According to LDA, RhPt2Te6 [C2/m] has a density of states within about 0.2 eV of the Fermi energy of 0.253 states/eV per atom. At the PBE level, Sr2TiPbO6 [Fm-3m] shows a m_e* of 0.38 m0. According to optB88-vdW, SbB5N6 [P-6m2] (remark: doubtful: it includes the strain energy of another functional's geometry) has an E_f of 0.46 eV per atom. At the MACE-MPA-0 (machine-learned potential) level, Hf2ZrVO8 [Cmmm] (-3.6% biaxial strain parallel to (001)) shows an average volume per atom of 11.8 Å³/atom. According to r²SCAN, Ti3W3Ir2 [Pmm2] has a density of states within about 0.2 eV of the Fermi energy of 0.582 states/eV per atom. At the PBEsol level, YInN2 [P3m1] shows a compression modulus of 172 GPa. At the PBEsol level, ordered Pb3SnSe1.5Te2.5 [Amm2] shows an a-axis lattice constant of 4.442 Å, a cell length b of 8.882 Å, a cell parameter along the c axis of 25.10 Å, a mass density of 7.900 g/cm³, a mean distance to the closest neighbouring atom of 3.076 Å and a distance from selenium to the closest atom in its first coordination shell of 2.992 Å. At the PBEsol level, fluorite-type LuH2 [Fm-3m] (-0.75% biaxial strain parallel to (110)) (remark: without LO-TO splitting) shows a highest optical phonon frequency at Γ of 1217 cm^-1. Experimentally, unstrained LuH2 (Fm-3m) has a highest zone-centre phonon of 1200 cm⁻¹ (powder, Raman spectroscopy). According to vdW-DF, AlScO3 [Pm-3m] has a calculated minimum direct band gap of 2.214 eV. According to PBE, hcp Ta has an average volume per atom of 18.7 Å³/atom. Experimentally, Ta (P-421m) has a volume of 18.41 Å³/atom (diffraction). At the PBE level, SnSi5C4Ge2 [P3m1] (+3% biaxial strain in the (10-10) plane, other dimensions held) (remark: doubtful) shows a strain-induced change in total energy of 23.78 meV/atom. At the PBEsol level, ordered Sc0.5Ga0.5N [P3m1] (+3% biaxial strain parallel to (11-20)) shows a minimum optical phonon frequency ω_min at the Γ point (imaginary modes negative) of 137.5 cm^-1, a one-third of the trace of the high-frequency dielectric tensor of 6.703 and a static refractive index n(0) averaged over directions of 2.589. At the PBE level, MgV2O4 [Imma] (+4.5% shear strain between [100] and [001]) shows a density of states within about 0.4 eV of the Fermi energy of 0.427 states/eV per atom, a spin polarization near the Fermi level of 92.39 %, a maximum site-projected spin moment of 2.039 Bohr magnetons, a strain-induced change in total energy of 5.608 meV/atom and a shear component of the stress tensor of 3.727 GPa. Experimentally, unstrained MgV2O4 (tetragonally distorted spinel, I-4m2) has an ordered moment of 0.47 μB (for V, neutron diffraction). According to MS2, Ge3C [P2_1/m] has a density of states within about 0.2 eV of the Fermi energy of 0.156 states/eV per atom. At the PBE level, Ta3Ni2Zn [Fd-3m] shows an a-axis lattice constant of 11.26 Å. According to Tersoff (force field), GeSi5 [Pmma] (-0.8% uniaxial deformation along [010]) has a strain-induced change in total energy of 0.578 meV/atom and a tension-positive uniaxial stress of -1.124 GPa. According to rSCAN, ordered Mn3Si0.5Sn0.5C [P4/mmm] has a density of states within about 0.2 eV of the Fermi energy of 1.028 states/eV per atom, a spin polarization near the Fermi level of -27.97 % and a maximum site-projected spin moment of 2.511 Bohr magnetons. According to r²SCAN, ScAu2FeO4 [C2/m] (+1% biaxial strain parallel to (001)) has an average volume per atom of 13.3 Å³/atom. According to PBEsol, Fe4Ni [Fmmm] has a density of states within about 0.2 eV of the Fermi energy of 1.086 states/eV per atom, a spin polarization near the Fermi level of 10.63 % and a maximum site-projected spin moment of 2.332 Bohr magnetons. At the PBEsol level, FeNiSbI [P3m1] shows a net magnetization of 0.28 Bohr magnetons per atom. According to MACE-MPA-0 (machine-learned potential), AuVC2O6 [R-3] (remark: doubtful: it relaxed to a cell whose proportions differ from the given one's by over 8%) has an average volume per atom of 11.7 Å³/atom. At the PBE level, Sr3FeWO7 [I4mm] shows an a-axis lattice constant of 3.929 Å, a cell parameter along the c axis of 21.66 Å, a mass density of 6.104 g/cm³ and a mean distance to the closest neighbouring atom of 2.108 Å. At the r²SCAN level, Sn2HfRuO6 [P4/mmm] shows a net magnetization of 0.20 Bohr magnetons per atom. According to PBE+D3(BJ), SnReS3Te [P3m1] has an E_f of -0.20 eV per atom.